DFT results

| compound | symmetry | method | result | experiment |
|---|---|---|---|---|
| Ca4LaO(BO3)3 | Cm | revTPSS | orientation-averaged shear modulus G 39.0 GPa; Young's modulus of a randomly oriented polycrystal 103 GPa; isotropic transverse contraction ratio 0.321; elastic stiffness coefficient c11 150 GPa; elastic stiffness coefficient c12 64.0 GPa; elastic stiffness coefficient c13 78.6 GPa | - |
| half-Heusler TiPtSn | - | HSEsol | calculated smallest direct gap 2.25 eV | - |
| CaGeO3 perovskite | Pnma | AM05 | cell volume per atom 10.4 Å3/atom | volume 10.32 Å³/atom (diffraction) |
| scheelite-type barium molybdate | I4₁/a | revTPSS | elastic stiffness coefficient c33 79.2 GPa; elastic stiffness coefficient c44 26.1 GPa; elastic stiffness coefficient c66 31.5 GPa | - |